First-principles data

With r2SCAN, we obtain for InNb₂Ti₂Zr (#99) an atomic volume of 19.3 Å^3/atom.

Calculations on Al₄Ir₃Ba (#123) with SCAN yield an atomic volume of 18.4 Å^3/atom.

With r2SCAN+U, we obtain for WFeSrBaO₆ (#5) a shear modulus G of 54 GPa and a Young's modulus of 144 GPa.

With r2SCAN, we obtain for NbZr₆N₈ (#212) a ΔHf of -1.78 eV/atom.

With r2SCAN, we obtain for AlBiBa₂S₅ (#62) an atomic volume of 27.5 Å^3/atom.

With r2SCAN+rVV10, we obtain for Be₂GeTe₃ (#160) a density of 5.43 g/cm³, an energy relative to the most stable decomposition products of 48 meV atom⁻¹ and a cohesive energy per atom of 3.51 eV/atom.

Calculations on Mo₂Hf₂C₃ (#12) with r2SCAN yield a magnetic moment per atom of 0.00 μB/atom.

Calculations on SnScTe (#129) with r2SCAN yield a magnetic moment per atom of 0.00 μB/atom.

Calculations on InPt₂Se₃ (#164) with r2SCAN+rVV10 yield an atomic volume of 21.1 Å^3/atom.

Calculations on Ge2W2Mo3N4Te6S2 (P3) with r2SCAN with the gap of HSE06, with independent particles yield a n_max at 1550 nm of 3.62.

Calculations on Ta₅Ti₃Pb₃Ca₄O₂₄F₃ (#1) with r2SCAN yield an atomic volume of 13.4 Å^3/atom.

Calculations on TiSn3O8 (Immm) with HSE06 yield a calculated band gap of 3.83 eV.

With r2SCAN+rVV10, we obtain for the (11-1) surface of C10H17 (P-1) an ionization energy of 5.10 eV.

Calculations on DyVO4 (I41/a) with HSE06 (remark: 4f levels left out) yield a calculated smallest valence-to-conduction band separation at the same k-point of 4.36 eV. Measurements on DyVO4 (I41/amd) find a band gap of 3.65 eV (powder, diffuse reflectance).

With r2SCAN+rVV10, we obtain for a (130)-oriented InSi₂P surface (#25) a specific surface energy of 1.21 J m⁻².

With r2SCAN+rVV10, we obtain for Sc₂Ca₃S₅ (#12) a magnetic moment per atom of 0.00 μB/atom.